Calculations on O2 Si1 (space group C2) (+2% (001) biaxial strain, out-of-plane dimension fixed) with DFT-PBE (remark: doubtful) yield an E_strained − E_unstrained of 5.739 meV atom⁻¹.
Calculations on CdSbInS4 (space group I-4) with HSE06@PBE yield a calculated Eg of 1.37 eV.
Calculations on As1 Ge1 P1 Zn1 (space group P3m1) with MACE-MPA-0 (machine-learned potential) yield an average volume per atom of 22.0 Å^3/atom.
With PW91, we obtain for ZrNbMn intermetallic (space group Imma) a calculated Eg of 0.00 eV.
With DFT-PBE, we obtain for As1 La1 Se3 (space group P21/m) a formation energy of -1.04 eV/atom.
With r2SCAN+D3(BJ), we obtain for TaSnPt2Te8 (space group P2/m) a d_min(Sn–first shell) of 2.932 Å and a maximum first-shell Sn–neighbour separation r_max of 2.961 Å.
Calculations on Hf1 S5 Se3 Sn3 (space group Pm) with DFT-r2SCAN (remark: doubtful: it includes the strain energy of another functional's geometry) yield a formation energy of -0.76 eV/atom.
Calculations on a free-standing 2D crystal of Hf1 Pt1 Se2 Te2 (in-plane strain: +0.75%, biaxial) with DFT-PBEsol yield a calculated Eg^dir of 0.674 eV.
With DFT-PBE, we obtain for strontium hafnium antimonide (SrHfSb6) (space group Cm) (pressurized to 3 GPa) a maximum first-shell Hf–neighbour separation r_max of 3.212 Å and a change in cell volume of -6.710 %.
Calculations on tungsten molybdenum silicide (W2MoSi6) (space group C222) (+2.4% (100) biaxial strain, out-of-plane dimension fixed) with DFT-PBE yield a lowest zone-center optical phonon frequency (negative if imaginary) of 135.5 1/cm.
Calculations on molybdenum fluoride (Mo2F5) (space group C2/c) (cell parameters taken from Cr2F5) with DFT-r2SCAN yield a calculated Eg of 0.85 eV.
With DFT-PBEsol, we obtain for ordered Hg0.25Zn0.75Se0.5Te0.5 (space group Pmm2) (+1.5% uniaxial strain parallel to [100]) a lowest zone-center optical phonon frequency (negative if imaginary) of 24.39 1/cm.
Calculations on ordered Mg0.5Zn0.5O (space group P1) (Cm chemical order, 58% hetero-pairs) with DFT-PBE yield an average volume per atom of 12.3 Å^3/atom.
With PBE+D3(BJ), we obtain for ordered WReSe3.5Te0.5 (space group P3m1) an average volume per atom of 20.3 Å^3/atom.
With DFT (LDA), we obtain for S2 Se2 Sn1 Zr1 (space group P3m1) (-1% uniaxial strain parallel to [1-100]) an E_strained − E_unstrained of 0.881 meV atom⁻¹ and an applied uniaxial stress (σ > 0 for tension) of -1.245 GPa.
With PBE+rVV10L, we obtain for lead hafnium oxide (PbHfO3) (space group P4mm) a calculated Eg^dir of 2.599 eV. As measured, PbHfO3 (perovskite, Pbam) has a band gap of 3.4 eV (optical measurement).